DFT results

With a Pourbaix diagram (r²SCAN, with tabulated energies of ions and oxides), we obtain for intermetallic Hf11Ga10 [#139] (pH: 7) an energy above the Pourbaix hull at pH = 7 and E = 1.23 V of 7.81 eV atom⁻¹, a fraction of non-O, non-H atoms dissolved or released as gas at pH 7 and 1.23 V of 0.00 % and a Pilling–Bedworth ratio for the O-containing solids formed at pH 7 and 1.23 V of 1.7.
Calculations on intermetallic SrLaBi [#139] (pH: 7) with a Pourbaix diagram (r²SCAN, with tabulated energies of ions and oxides) yield an energy above the Pourbaix hull at pH = 7 and E = 1.23 V of 5.85 eV atom⁻¹, a fraction of non-O, non-H atoms dissolved or released as gas at pH 7 and 1.23 V of 67 % and a Pilling–Bedworth ratio for the O-containing solids formed at pH 7 and 1.23 V of 0.4.
Calculations on Ba2TmCu3O7 (barium thulium copper oxide) [#47] (pH: 7) with a Pourbaix diagram (r²SCAN, with tabulated energies of ions and oxides) yield an energy above the Pourbaix hull at pH = 7 and E = 1.23 V of 0.31 eV atom⁻¹, a fraction of non-O, non-H atoms dissolved or released as gas at pH 7 and 1.23 V of 50 % and a Pilling–Bedworth ratio for the O-containing solids formed at pH 7 and 1.23 V of 0.4.
Calculations on RbSn2Sb2 (rubidium tin antimonide) [#12] (pH: 7) with a Pourbaix diagram (r²SCAN+rVV10, with tabulated energies of ions and oxides) yield an energy above the Pourbaix hull at pH = 7 and E = 1.23 V of 4.58 eV atom⁻¹, a fraction of non-O, non-H atoms dissolved or released as gas at pH 7 and 1.23 V of 60 % and a Pilling–Bedworth ratio for the O-containing solids formed at pH 7 and 1.23 V of 0.4.
With a Pourbaix diagram (r²SCAN, with tabulated energies of ions and oxides), we obtain for Ca2Ir2O7 (calcium iridium oxide) [#227] (pH: 7) an energy above the Pourbaix hull at pH = 7 and E = 1.23 V of 0.17 eV atom⁻¹, a fraction of non-O, non-H atoms dissolved or released as gas at pH 7 and 1.23 V of 50 % and a Pilling–Bedworth ratio for the O-containing solids formed at pH 7 and 1.23 V of 0.5.
Calculations on Ta2Si (tantalum silicide) [#140] (pH: 7) with a Pourbaix diagram (r²SCAN, with tabulated energies of ions and oxides) yield an energy above the Pourbaix hull at pH = 7 and E = 1.23 V of 8.99 eV atom⁻¹, a fraction of non-O, non-H atoms dissolved or released as gas at pH 7 and 1.23 V of 33 % and a Pilling–Bedworth ratio for the O-containing solids formed at pH 7 and 1.23 V of 1.7.
With a Pourbaix diagram (r²SCAN+rVV10, with tabulated energies of ions and oxides), we obtain for CoCu2Sr2O2Se2 [#139] (pH: 7) an energy above the Pourbaix hull at pH = 7 and E = 1.23 V of 1.57 eV atom⁻¹, a fraction of non-O, non-H atoms dissolved or released as gas at pH 7 and 1.23 V of 57 % and a Pilling–Bedworth ratio for the O-containing solids formed at pH 7 and 1.23 V of 0.4.
With a Pourbaix diagram (r²SCAN, with tabulated energies of ions and oxides), we obtain for ZrTa2C3 [P-3m1] (pH: 7) an energy above the Pourbaix hull at pH = 7 and E = 1.23 V of 6.48 eV atom⁻¹, a fraction of non-O, non-H atoms dissolved or released as gas at pH 7 and 1.23 V of 50 % and a Pilling–Bedworth ratio for the O-containing solids formed at pH 7 and 1.23 V of 1.7.